Relaxed structures from a DFT study of Pd on Mg's site in MgAl2O4 (Fd-3m)

They can include metastable forms and reference structures, such as a clean host or a free molecule. Learned potentials proposed many of the starting structures, and made any amorphous part.

A periodic cell (Al24Mg11O48Pd, charge +4), relaxed in DD-RSH-CAM with forces of up to 0.12 eV/Å left:
84
Lattice="-8.0847 -4.0424 4.0424 -4.0424 4.0424 8.0847 -4.0424 8.0847 -4.0424" pbc="T T T"
Al -4.02 5.893 -2.037
O -5.879 6.217 -1.947
O -4.1 6.235 -0.184
O -5.883 8.001 -0.172
Al -2.155 1.987 0.02
O -10.067 3.998 -0.006
Al -7.941 4.072 0.011
Al -6.011 6.088 -0.034
O -3.963 1.889 0.129
O -6.12 4.191 0.091
O -7.937 5.967 0.095
Mg -7.079 1.011 1.035
Pd -11.128 5.048 0.995
Mg -7.079 9.102 0.993
O -3.964 0.115 1.907
O -10.215 1.845 1.909
O -2.128 1.886 1.898
O -7.953 4.188 1.88
O -6.115 5.971 1.861
Al -2.155 0.009 2.003
Al -4.071 2.029 2.029
Al -6.016 4.047 2.015
O -10.092 6.084 2.032
Al -7.936 6.056 1.988
O -5.961 2.158 2.129
O -4.138 3.925 2.108
O -12.129 3.999 2.055
O -8.251 7.913 2.096
O -8.17 -0.185 2.19
Mg -5.071 -0.995 3.022
Mg -9.096 3.063 3.028
Mg -5.02 7.042 3.029
O -4.157 2.142 3.921
O -5.932 3.963 3.905
O -8.262 6.133 3.861
O -10.028 7.913 3.871
O -8.112 -1.985 4.013
O -9.933 -0.185 3.953
Al -6.056 2.076 4.023
Al -4.039 4.033 3.998
Al -8.106 8.016 4.018
Al -8.068 0.154 4.055
O -6.19 0.138 4.159
O -7.972 1.969 4.152
Al -12.113 4.072 4.182
O -10.243 4.188 4.17
O -12.029 5.967 4.187
Al -10.135 6.056 4.187
O -6.184 8.103 4.165
O -7.965 9.932 4.158
Mg -11.088 1.011 5.044
Mg -7.074 5.039 5.05
Mg -11.131 9.102 5.044
O -7.965 0.139 5.933
O -6.187 1.964 5.936
O -7.958 8.103 5.94
Al -6.086 0.153 6.037
O -12.033 4.191 6.003
O -3.908 4.153 5.953
O -10.262 5.971 6.008
Al -8.101 2.077 6.068
Al -10.109 4.047 6.108
Al -12.157 6.088 6.112
Al -6.038 8.007 6.085
O -9.994 2.158 6.163
O -8.219 3.964 6.191
O -5.888 6.119 6.236
O -14.071 6.216 6.245
O -12.296 8.001 6.241
Mg -9.101 -0.996 7.052
Mg -5.055 3.031 7.069
Mg -9.095 7.042 7.103
O -8.203 2.142 7.967
O -10.016 3.925 7.985
O -12.308 6.235 8.023
Al -10.094 2.028 8.052
Al -8.125 4.032 8.084
Al -14.161 5.893 8.104
O -10.216 0.115 8.159
O -11.994 1.889 8.16
O -6.171 4.153 8.216
Al -10.121 0.008 9.968
O -10.226 1.886 9.996
Al -12.104 1.987 9.968

A periodic cell (Al24Mg11O48Pd, charge +3, net moment 1 μB), relaxed in DD-RSH-CAM with forces of up to 0.13 eV/Å left:
84
Lattice="-8.0847 -4.0424 4.0424 -4.0424 4.0424 8.0847 -4.0424 8.0847 -4.0424" pbc="T T T"
Al -4.015 5.947 -2.04
O -5.887 6.219 -1.939
O -4.108 6.238 -0.175
O -5.885 8.004 -0.172
Al -2.131 1.982 -0.007
O -10.084 4.013 -0.015
Al -7.969 4.072 0.017
Al -6.019 6.089 -0.025
O -3.96 1.884 0.118
O -6.13 4.186 0.093
O -7.944 5.964 0.107
Mg -7.087 1.005 1.019
Pd -11.117 5.153 1.006
Mg -7.068 9.098 1.001
O -3.955 0.104 1.9
O -10.213 1.87 1.909
O -2.133 1.885 1.884
O -7.94 4.174 1.894
O -6.124 5.965 1.873
Al -2.122 0.01 1.989
Al -4.067 2.014 2.019
O -12.142 4.013 2.034
Al -6.027 4.035 2.015
Al -7.963 6.056 2.015
O -5.96 2.133 2.128
O -4.145 3.914 2.109
O -8.22 7.933 2.116
O -8.184 -0.172 2.165
O -9.952 6.063 2.17
Mg -5.06 -1.013 3.009
Mg -9.095 3.055 3.028
Mg -5.032 7.053 3.033
O -8.233 -2.056 3.889
O -9.959 -0.172 3.938
O -4.16 2.118 3.915
O -5.941 3.933 3.908
O -8.214 6.156 3.909
O -10.008 7.933 3.901
Al -8.09 0.1 4.033
Al -6.059 2.042 4.024
Al -4.047 4.019 4.004
Al -8.09 8.039 4.032
O -6.201 0.074 4.168
O -7.971 1.929 4.152
Al -12.106 4.073 4.155
O -10.229 4.174 4.184
O -12.016 5.965 4.178
Al -10.108 6.056 4.159
O -6.175 8.143 4.162
O -7.965 9.952 4.158
Mg -11.104 1.005 5.035
Mg -7.074 5.024 5.049
Mg -11.121 9.099 5.054
O -7.953 0.074 5.923
O -6.186 1.926 5.937
O -3.926 4.137 5.922
O -7.961 8.143 5.948
O -12.03 4.185 5.993
O -10.249 5.965 5.999
Al -6.061 0.1 6.061
Al -8.099 2.042 6.064
Al -10.107 4.036 6.097
Al -12.148 6.089 6.104
Al -6.049 8.029 6.074
O -9.995 2.133 6.163
O -8.215 3.934 6.181
O -5.931 6.14 6.192
O -14.063 6.219 6.235
O -12.294 8.005 6.237
Mg -9.113 -1.013 7.062
Mg -5.051 3.029 7.071
Mg -9.09 7.053 7.091
O -8.208 2.119 7.963
O -10.013 3.913 7.978
O -12.298 6.236 8.014
Al -10.105 2.015 8.055
Al -8.118 4.02 8.076
Al -14.164 5.947 8.107
O -10.222 0.104 8.167
O -12.005 1.883 8.162
O -6.201 4.136 8.195
Al -10.132 0.008 9.999
O -10.238 1.884 9.991
Al -12.13 1.982 9.991

A periodic cell (Al24Mg11O48Pd, charge +2, net moment 2 μB), relaxed in DD-RSH-CAM with forces of up to 0.18 eV/Å left:
84
Lattice="-8.0847 -4.0424 4.0424 -4.0424 4.0424 8.0847 -4.0424 8.0847 -4.0424" pbc="T T T"
Al -4.028 6.005 -2.03
O -5.912 6.205 -1.925
O -9.994 4.002 -0.114
O -4.129 6.215 -0.149
O -5.925 7.987 -0.131
Al -2.112 1.992 -0.009
Al -8.013 4.068 0.002
Al -6.037 6.081 -0.013
O -3.954 1.891 0.113
O -6.148 4.176 0.1
O -7.951 5.964 0.115
Mg -7.082 1.007 1.011
Pd -11.117 5.171 1.006
Mg -7.072 9.099 1.011
O -3.947 0.106 1.903
O -10.217 1.903 1.905
O -2.144 1.898 1.888
O -7.943 4.167 1.898
O -6.14 5.957 1.893
Al -2.085 0.011 2.011
Al -4.062 2.013 2.021
Al -6.04 4.035 2.013
Al -7.991 6.055 2.023
O -5.958 2.129 2.132
O -4.151 3.914 2.116
O -12.235 4.005 2.127
O -8.216 7.945 2.125
O -8.187 -0.155 2.159
O -9.94 6.065 2.183
Mg -5.058 -1.017 3.018
Mg -9.093 3.058 3.029
Mg -5.038 7.068 3.03
O -8.242 -2.051 3.881
O -9.964 -0.155 3.936
O -4.16 2.12 3.921
O -5.942 3.931 3.914
O -8.197 6.173 3.925
O -9.997 7.945 3.907
Al -8.091 0.084 4.032
Al -6.057 2.039 4.028
Al -4.042 4.022 4.013
Al -8.083 8.067 4.04
Al -12.12 4.068 4.109
Al -10.099 6.055 4.132
O -6.199 0.08 4.171
O -7.968 1.925 4.155
O -10.224 4.168 4.179
O -12.007 5.964 4.172
O -6.173 8.174 4.16
O -7.962 9.988 4.16
Mg -11.112 1.007 5.041
Mg -7.072 5.033 5.05
Mg -11.111 9.099 5.051
O -7.952 0.081 5.924
O -6.182 1.922 5.941
O -3.925 4.146 5.921
O -7.962 8.174 5.95
O -12.021 4.175 5.975
O -10.229 5.957 5.982
Al -6.055 0.08 6.068
Al -8.094 2.039 6.067
Al -10.109 4.034 6.083
Al -12.135 6.081 6.085
Al -6.055 8.059 6.067
O -9.991 2.128 6.165
O -8.208 3.932 6.18
O -14.047 6.204 6.209
O -5.943 6.161 6.18
O -12.253 7.987 6.198
Mg -9.104 -1.017 7.065
Mg -5.051 3.044 7.072
Mg -9.093 7.068 7.084
O -8.202 2.12 7.963
O -10.007 3.914 7.972
O -12.27 6.214 7.993
Al -10.102 2.013 8.061
Al -8.11 4.022 8.081
Al -14.151 6.006 8.094
O -10.219 0.106 8.176
O -12.009 1.891 8.168
O -6.202 4.147 8.197
Al -10.111 0.01 10.037
O -10.235 1.897 9.979
Al -12.132 1.992 10.011

A periodic cell (Al24Mg11O48Pd, charge +1, net moment 3 μB), relaxed in DD-RSH-CAM:
84
Lattice="-8.0847 -4.0424 4.0424 -4.0424 4.0424 8.0847 -4.0424 8.0847 -4.0424" pbc="T T T"
Al -4.043 6.014 -2.021
O -5.944 6.178 -1.91
O -9.967 3.904 -0.14
O -4.152 6.18 -0.122
O -5.944 7.969 -0.12
Al -2.064 2.021 -0.005
Al -8.037 4.039 -0.005
Al -6.057 6.064 -0.004
O -3.936 1.902 0.115
O -6.164 4.157 0.111
O -7.972 5.946 0.113
Mg -7.071 1.009 1.009
Pd -11.116 5.051 1.007
Mg -7.074 9.095 1.006
O -3.938 0.113 1.904
O -10.222 1.907 1.901
O -2.13 1.9 1.9
O -7.972 4.161 1.899
O -6.164 5.948 1.901
Al -2.067 -0.005 2.021
Al -4.048 2.023 2.022
Al -6.054 4.038 2.021
Al -8.037 6.065 2.02
O -8.198 -0.119 2.135
O -5.951 2.136 2.133
O -4.152 3.925 2.129
O -8.2 7.966 2.132
O -12.262 3.904 2.156
O -9.969 6.2 2.154
Mg -5.054 -1.009 3.026
Mg -9.092 3.033 3.031
Mg -5.046 7.068 3.029
O -8.219 -1.886 3.904
O -9.988 -0.119 3.925
O -4.155 2.134 3.925
O -5.946 3.932 3.923
O -8.202 6.175 3.92
O -9.99 7.966 3.923
Al -8.086 0.046 4.036
Al -6.059 2.03 4.036
Al -4.043 4.037 4.031
Al -8.085 8.077 4.038
Al -12.128 4.039 4.085
Al -10.103 6.065 4.085
O -6.181 0.112 4.157
O -7.968 1.918 4.155
O -10.223 4.162 4.15
O -12.01 5.946 4.151
O -6.176 8.182 4.154
O -7.966 9.992 4.157
Mg -7.073 5.05 5.049
Mg -11.116 9.095 5.049
Mg -11.114 1.009 5.051
O -7.965 0.112 5.941
O -6.178 1.918 5.945
O -3.922 4.158 5.949
O -7.968 8.182 5.946
O -12.011 4.157 5.958
O -10.222 5.948 5.959
Al -6.06 0.047 6.062
Al -8.087 2.03 6.063
Al -10.101 4.038 6.069
Al -12.127 6.064 6.066
Al -6.06 8.076 6.063
O -9.989 2.136 6.171
O -8.199 3.932 6.176
O -14.032 6.178 6.178
O -5.944 6.173 6.178
O -12.242 7.969 6.178
Mg -9.096 -1.009 7.068
Mg -5.054 3.032 7.069
Mg -9.093 7.067 7.077
O -8.197 2.134 7.967
O -9.994 3.925 7.97
O -12.245 6.18 7.97
Al -10.1 2.023 8.074
Al -8.092 4.037 8.08
Al -14.144 6.014 8.079
O -10.219 0.113 8.185
O -12.008 1.902 8.186
O -6.173 4.158 8.201
O -10.223 1.9 9.992
Al -10.102 -0.005 10.056
Al -12.128 2.021 10.058

A periodic cell (Al24Mg11O48Pd, net moment 2 μB), relaxed in DD-RSH-CAM:
84
Lattice="-8.0847 -4.0424 4.0424 -4.0424 4.0424 8.0847 -4.0424 8.0847 -4.0424" pbc="T T T"
Al -4.045 6.056 -2.02
O -5.962 6.174 -1.9
O -9.947 3.891 -0.159
O -4.162 6.176 -0.106
O -5.956 7.969 -0.107
Al -2.064 2.025 -0.034
Al -8.061 4.039 -0.003
Al -6.063 6.065 0.002
O -3.944 1.9 0.107
O -6.168 4.155 0.116
O -7.969 5.947 0.126
Mg -7.069 1.009 0.998
Pd -11.115 5.111 1.008
Mg -7.068 9.1 1.01
O -3.937 0.107 1.901
O -10.221 1.919 1.901
O -2.14 1.902 1.893
O -7.953 4.153 1.913
O -6.163 5.946 1.912
Al -2.042 -0.006 2.02
Al -4.046 2.012 2.018
Al -6.059 4.031 2.021
Al -10.082 8.096 2.04
O -8.21 -0.099 2.11
O -5.948 2.121 2.134
O -4.157 3.917 2.131
Al -8.039 6.072 2.051
O -8.171 7.992 2.15
O -12.286 3.891 2.17
O -9.874 6.212 2.244
Mg -5.05 -1.024 3.028
Mg -9.099 3.039 3.023
Mg -5.054 7.082 3.033
O -8.311 -1.883 3.816
O -10.015 -0.097 3.911
O -4.156 2.122 3.922
O -5.947 3.913 3.925
O -9.974 7.99 3.949
Al -8.104 0.009 4.02
Al -6.062 2.009 4.038
Al -4.045 4.029 4.034
O -8.154 6.199 3.969
Al -8.072 8.097 4.05
Al -12.127 4.04 4.059
Al -10.072 6.071 4.081
O -6.182 0.086 4.161
O -7.97 1.9 4.152
O -10.211 4.154 4.166
O -11.998 5.947 4.15
O -6.17 8.215 4.15
O -7.965 10.004 4.157
Mg -7.073 5.03 5.05
Mg -11.126 1.01 5.052
Mg -11.114 9.098 5.053
O -7.963 0.086 5.939
O -6.176 1.901 5.947
O -3.934 4.151 5.93
O -12.007 4.155 5.953
O -10.21 5.946 5.958
O -7.973 8.215 5.952
Al -8.085 2.008 6.059
Al -10.102 4.031 6.063
Al -12.119 6.065 6.059
O -5.989 6.196 6.133
Al -6.072 8.096 6.051
O -9.991 2.122 6.174
O -8.2 3.913 6.174
O -14.021 6.175 6.163
O -12.228 7.968 6.166
Mg -9.096 -1.024 7.071
Mg -5.045 3.04 7.079
Mg -9.09 7.082 7.067
O -8.202 2.121 7.965
O -9.992 3.916 7.966
O -12.226 6.174 7.96
Al -10.106 2.012 8.077
Al -8.09 4.029 8.078
Al -14.141 6.055 8.079
O -10.221 0.107 8.186
O -12.014 1.901 8.181
O -6.195 4.151 8.188
O -10.228 1.901 9.986
Al -10.102 -0.005 10.082
Al -12.156 2.024 10.06

A periodic cell (Al24Mg11O48Pd, charge -1, net moment 1 μB), relaxed in DD-RSH-CAM with forces of up to 0.13 eV/Å left:
84
Lattice="-8.0847 -4.0424 4.0424 -4.0424 4.0424 8.0847 -4.0424 8.0847 -4.0424" pbc="T T T"
Al -4.061 6.02 -1.992
Al -6.073 8.05 -1.988
O -5.992 6.137 -1.879
O -9.924 3.837 -0.218
O -5.993 7.937 -0.073
Al -2.02 2.044 -0.03
Al -8.107 4.022 -0.012
Al -6.087 6.034 0.022
O -4.198 6.105 -0.041
O -3.924 1.902 0.112
O -6.195 4.128 0.124
O -7.983 5.93 0.121
Mg -7.057 1.024 0.98
Pd -11.334 5.057 1.02
Mg -7.089 9.089 1.007
O -3.931 0.102 1.911
O -10.239 1.898 1.898
O -2.128 1.897 1.902
O -7.979 4.14 1.909
O -6.199 5.927 1.926
Al -4.038 2.012 2.021
Al -6.079 4.03 2.02
Al -8.109 6.058 2.03
Al -10.102 8.085 2.027
O -8.225 -0.052 2.056
O -5.942 2.129 2.127
O -4.156 3.914 2.137
O -8.19 7.994 2.143
O -9.93 6.26 2.219
O -12.311 3.767 2.298
Mg -9.139 3.046 2.998
Mg -5.077 7.073 3.025
Mg -5.082 -1.044 3.054
O -8.253 -1.75 3.76
O -10.023 -0.083 3.904
O -4.155 2.13 3.921
O -5.948 3.919 3.922
Al -8.094 0.046 3.998
Al -6.06 2.022 4.037
Al -4.034 4.033 4.031
Al -10.104 6.065 4.041
O -8.185 6.187 3.952
O -9.988 7.997 3.953
Al -8.093 8.093 4.038
O -6.178 0.138 4.141
O -7.977 1.928 4.139
Al -12.141 3.997 4.088
O -6.194 8.203 4.138
O -10.217 4.138 4.18
O -12.01 5.926 4.162
O -7.984 9.989 4.159
Mg -7.078 5.044 5.037
Mg -11.123 9.093 5.049
Mg -11.114 0.997 5.078
O -7.973 0.132 5.936
O -6.173 1.922 5.943
O -3.928 4.16 5.918
O -12.009 4.134 5.961
O -10.212 5.936 5.952
Al -14.138 8.067 6.047
Al -6.072 8.101 6.035
O -7.985 8.193 5.952
Al -8.074 2.023 6.055
Al -10.095 4.039 6.062
O -14.026 6.142 6.133
Al -12.126 6.054 6.051
O -5.981 6.196 6.132
O -12.221 7.95 6.136
O -9.98 2.132 6.179
O -8.184 3.925 6.176
Mg -9.057 -1.039 7.053
Mg -5.027 3.049 7.081
Mg -9.102 7.073 7.073
O -12.221 6.147 7.94
O -8.188 2.137 7.963
O -9.976 3.928 7.961
Al -10.092 2.013 8.072
Al -8.074 4.037 8.084
Al -14.156 6.065 8.063
O -10.21 0.106 8.169
O -12.012 1.907 8.168
O -6.165 4.16 8.203
O -10.215 1.911 9.953
Al -12.133 2.053 10.051

A periodic cell (Al24Mg11O48Pd, charge -2), relaxed in DD-RSH-CAM with forces of up to 0.10 eV/Å left:
84
Lattice="-8.0847 -4.0424 4.0424 -4.0424 4.0424 8.0847 -4.0424 8.0847 -4.0424" pbc="T T T"
Al -4.057 6.051 -1.986
Al -6.183 8.022 -1.952
O -6.001 6.119 -1.858
O -9.926 3.866 -0.2
O -4.174 6.138 -0.072
O -6.008 7.929 -0.055
Al -8.125 4.046 -0.004
Al -6.103 6.044 0.026
O -3.97 1.895 0.136
Al -2.034 1.924 0.113
O -6.201 4.146 0.127
O -7.999 5.943 0.133
Mg -7.041 1.057 0.972
Mg -7.111 9.115 0.997
O -10.234 1.909 1.946
O -7.969 4.163 1.921
O -6.195 5.951 1.923
Al -10.057 0.009 2.047
O -8.225 0.02 2.028
O -4.069 0.064 1.964
O -2.297 1.847 2.01
Al -6.08 4.061 2.029
Al -8.114 6.078 2.041
Al -4.119 1.991 2.057
O -4.179 3.941 2.115
Al -10.056 8.137 2.064
O -5.973 2.174 2.154
O -12.38 3.831 2.24
O -9.911 6.284 2.217
O -8.149 8.017 2.193
Mg -9.118 3.075 3.01
Mg -5.067 7.095 3.023
Mg -5.323 -1.129 3.163
O -7.457 -1.539 3.579
O -4.166 2.195 3.946
O -5.936 3.984 3.935
O -9.884 -0.188 3.989
Al -7.969 0.092 4.022
Al -3.999 4.053 4.008
Al -10.101 6.082 4.022
O -8.159 6.193 3.99
O -9.963 8.017 3.988
Al -6.027 2.115 4.114
Al -12.152 4.033 4.054
Al -8.065 8.093 4.074
O -6.043 0.314 4.243
O -7.947 1.978 4.159
O -10.231 4.161 4.157
O -12.014 5.94 4.157
O -6.173 8.198 4.184
O -7.964 9.985 4.2
Pd -7.843 -2.873 4.906
Mg -11.087 0.971 5.044
Mg -11.152 9.119 5.04
Mg -7.031 5.08 5.109
O -12.015 4.149 5.943
O -3.872 4.172 5.891
O -10.219 5.947 5.944
O -7.908 0.188 5.951
O -6.143 2.035 6.021
Al -10.103 4.05 6.039
Al -12.127 6.063 6.046
Al -14.11 8.06 6.027
O -7.931 8.176 6.007
O -9.979 2.144 6.129
Al -8.038 2.067 6.063
O -14.023 6.141 6.142
O -12.208 7.94 6.134
O -8.211 3.961 6.173
O -5.84 6.144 6.27
Mg -9.02 -1.099 6.932
Mg -9.118 7.076 7.081
Mg -4.968 3.178 7.187
O -8.209 2.131 7.921
O -10.015 3.925 7.933
O -12.219 6.161 7.945
Al -10.07 1.966 8
O -10.194 0.063 8.078
O -11.991 1.918 8.146
Al -8.16 4.018 8.124
Al -14.143 6.095 8.089
O -6.338 4.065 8.27
O -10.093 1.84 9.803
Al -12.014 2.059 10.033

A periodic cell (Al24Mg11O48Pd, net moment 2 μB), relaxed in HSE06:
84
Lattice="-8.0847 -4.0424 4.0424 -4.0424 4.0424 8.0847 -4.0424 8.0847 -4.0424" pbc="T T T"
Al -4.053 6.022 -1.988
Al -6.073 8.068 -1.993
O -5.972 6.153 -1.887
O -9.958 3.901 -0.155
O -4.172 6.128 -0.057
O -5.973 7.958 -0.075
Al -2.023 2.041 -0.018
Al -8.071 4.039 0.001
Al -6.069 6.051 0.019
O -3.92 1.911 0.117
O -6.176 4.139 0.122
O -7.976 5.946 0.123
Mg -7.058 1.035 0.99
Pd -11.188 5.051 1.013
Mg -7.081 9.098 1.019
O -3.927 0.107 1.921
O -10.229 1.91 1.909
O -2.106 1.905 1.908
O -7.972 4.149 1.915
O -6.178 5.944 1.928
Al -4.031 2.019 2.026
Al -6.059 4.038 2.027
Al -8.073 6.061 2.031
O -8.208 -0.059 2.077
O -5.942 2.136 2.13
O -4.145 3.923 2.137
O -8.196 7.982 2.138
O -9.961 6.214 2.174
O -12.272 3.819 2.26
Mg -5.064 -1.021 3.048
Mg -9.121 3.048 3.018
Mg -5.061 7.076 3.034
O -8.216 -1.792 3.812
O -10.003 -0.088 3.918
O -4.143 2.136 3.933
O -5.944 3.936 3.931
O -8.196 6.18 3.942
O -9.999 7.981 3.936
Al -8.085 0.054 4.004
Al -6.054 2.033 4.039
Al -4.034 4.044 4.038
Al -8.094 8.09 4.043
O -6.17 0.135 4.145
O -7.972 1.94 4.145
Al -12.134 4.012 4.098
Al -10.106 6.064 4.067
O -6.188 8.198 4.14
O -10.216 4.15 4.177
O -12.015 5.941 4.16
O -7.986 10.003 4.163
Mg -7.072 5.053 5.046
Mg -11.102 1 5.079
Mg -11.117 9.097 5.054
O -7.971 0.123 5.937
O -3.924 4.17 5.945
O -6.168 1.926 5.95
O -12.012 4.153 5.978
O -10.216 5.956 5.966
Al -6.069 8.095 6.05
O -7.985 8.185 5.954
Al -6.063 0.024 6.06
Al -8.076 2.035 6.061
Al -10.093 4.047 6.074
Al -12.13 6.068 6.067
O -5.961 6.189 6.149
O -9.982 2.139 6.177
O -8.18 3.942 6.182
O -14.038 6.173 6.167
O -12.231 7.973 6.165
Mg -9.073 -1.01 7.071
Mg -5.04 3.045 7.071
Mg -9.091 7.072 7.087
O -8.179 2.138 7.972
O -9.979 3.94 7.977
O -12.241 6.173 7.968
Al -10.089 2.029 8.078
Al -8.069 4.044 8.091
Al -14.157 6.05 8.083
O -10.205 0.114 8.181
O -12.006 1.916 8.173
O -6.147 4.163 8.209
O -10.206 1.921 9.973
Al -10.099 0.006 10.081
Al -12.124 2.058 10.056

A periodic cell (Al24Mg11O48Pd, charge -1, atomic moments summing to 1 μB), relaxed in r2SCAN with forces of up to 0.12 eV/Å left:
84
Lattice="-8.0847 -4.0424 4.0424 -4.0424 4.0424 8.0847 -4.0424 8.0847 -4.0424" pbc="T T T"
Al -4.062 6.013 -1.991
Al -6.07 8.058 -1.993
O -5.992 6.137 -1.886
O -9.945 3.851 -0.208
O -5.992 7.944 -0.07
Al -2.011 2.036 -0.021
Al -8.113 4.026 -0.01
Al -6.085 6.04 0.017
O -4.189 6.102 -0.04
O -3.928 1.909 0.105
O -6.195 4.128 0.116
O -7.985 5.935 0.118
Mg -7.05 1.024 0.982
Pd -11.345 5.059 1.02
Mg -7.092 9.091 1.005
O -3.943 0.089 1.925
O -10.237 1.89 1.903
O -2.138 1.9 1.907
O -7.98 4.137 1.911
O -6.198 5.935 1.927
Al -4.04 2.006 2.018
Al -6.078 4.032 2.018
Al -8.113 6.055 2.027
O -8.216 -0.051 2.053
O -5.948 2.127 2.128
O -4.155 3.915 2.127
O -8.188 7.993 2.136
O -9.947 6.249 2.206
O -12.296 3.771 2.294
Mg -9.146 3.051 2.993
Mg -5.078 7.073 3.027
Mg -5.091 -1.047 3.059
O -8.238 -1.752 3.761
O -10.021 -0.084 3.91
O -4.151 2.128 3.923
O -5.947 3.93 3.924
Al -8.092 0.056 3.997
Al -6.06 2.03 4.043
Al -4.028 4.034 4.023
Al -10.11 6.062 4.04
O -8.186 6.174 3.953
O -9.997 7.997 3.954
Al -8.099 8.082 4.036
O -6.175 0.142 4.14
O -7.982 1.947 4.131
Al -12.14 3.996 4.096
O -6.194 8.199 4.136
O -10.216 4.135 4.179
O -12.016 5.924 4.172
O -7.99 9.979 4.161
Mg -7.076 5.04 5.041
Mg -11.125 9.097 5.047
Mg -11.106 0.993 5.08
O -7.976 0.141 5.933
O -3.931 4.16 5.913
O -6.159 1.932 5.956
O -12.012 4.133 5.975
O -10.212 5.943 5.956
Al -14.141 8.068 6.043
Al -6.069 8.089 6.04
O -7.985 8.18 5.951
Al -6.065 0.003 6.067
Al -8.069 2.033 6.052
Al -10.096 4.041 6.066
O -14.033 6.14 6.133
Al -12.13 6.056 6.061
O -5.976 6.184 6.132
O -12.219 7.957 6.136
O -9.98 2.132 6.169
O -8.183 3.935 6.179
Mg -9.042 -1.054 7.035
Mg -5.016 3.063 7.093
Mg -9.102 7.072 7.074
O -8.182 2.135 7.964
O -9.979 3.926 7.969
O -12.223 6.146 7.953
Al -10.088 2.007 8.065
Al -8.074 4.039 8.092
Al -14.162 6.066 8.067
O -10.194 0.09 8.157
O -12.011 1.91 8.154
O -6.17 4.154 8.202
O -10.209 1.911 9.95
Al -12.127 2.051 10.042

A periodic cell (Al24Mg11O48Pd, net moment 2 μB), relaxed in DD-RSH-CAM with forces of up to 0.11 eV/Å left:
84
Lattice="-8.0847 -4.0424 4.0424 -4.0424 4.0424 8.0847 -4.0424 8.0847 -4.0424" pbc="T T T"
Al -4.055 6.026 -1.989
Al -6.077 8.066 -1.991
O -5.972 6.155 -1.883
O -9.949 3.897 -0.161
O -4.177 6.133 -0.062
O -5.972 7.953 -0.079
Al -2.026 2.044 -0.019
Al -8.07 4.037 -0.001
Al -6.07 6.051 0.02
O -3.917 1.908 0.119
O -6.179 4.142 0.127
O -7.973 5.941 0.126
Mg -7.06 1.032 0.99
Pd -11.177 5.052 1.012
Mg -7.079 9.099 1.019
O -3.923 0.113 1.914
O -10.231 1.911 1.905
O -2.111 1.902 1.904
O -7.969 4.152 1.912
O -6.182 5.939 1.925
Al -4.032 2.021 2.026
Al -6.061 4.037 2.028
Al -8.072 6.063 2.032
O -8.211 -0.064 2.085
O -5.94 2.139 2.134
O -4.151 3.921 2.143
O -8.196 7.982 2.143
O -9.952 6.22 2.177
O -12.284 3.817 2.26
Mg -5.059 -1.019 3.045
Mg -9.114 3.043 3.022
Mg -5.06 7.077 3.033
O -8.222 -1.793 3.815
O -10.001 -0.09 3.915
O -4.147 2.139 3.929
O -5.943 3.93 3.929
O -8.196 6.187 3.941
O -9.99 7.981 3.935
Al -8.086 0.049 4.007
Al -6.054 2.029 4.039
Al -4.036 4.044 4.04
Al -8.091 8.094 4.043
O -6.172 0.135 4.15
Al -12.137 4.012 4.093
Al -10.102 6.066 4.064
O -6.188 8.205 4.144
O -7.968 1.93 4.151
O -10.219 4.153 4.175
O -12.009 5.938 4.159
O -7.98 10.004 4.165
Mg -7.072 5.055 5.048
Mg -11.106 1 5.077
Mg -11.116 9.096 5.053
O -7.966 0.122 5.937
O -6.173 1.918 5.947
O -3.92 4.172 5.944
O -12.008 4.155 5.968
O -10.217 5.951 5.959
O -7.981 8.194 5.951
Al -6.059 0.022 6.063
Al -8.077 2.031 6.063
Al -10.093 4.045 6.07
Al -12.127 6.067 6.064
O -9.979 2.14 6.181
O -8.184 3.936 6.184
O -14.031 6.176 6.167
O -5.959 6.195 6.153
O -12.231 7.968 6.164
Mg -9.079 -1.008 7.075
Mg -5.045 3.042 7.069
Mg -9.092 7.074 7.084
O -8.184 2.142 7.969
O -9.977 3.936 7.971
O -12.24 6.174 7.961
Al -10.091 2.03 8.08
Al -8.071 4.044 8.089
Al -14.154 6.053 8.08
O -10.212 0.12 8.188
O -12.005 1.913 8.182
O -6.152 4.167 8.212
O -10.211 1.918 9.973
Al -10.096 0.004 10.083
Al -12.126 2.058 10.061
Al -14.153 4.057 10.092
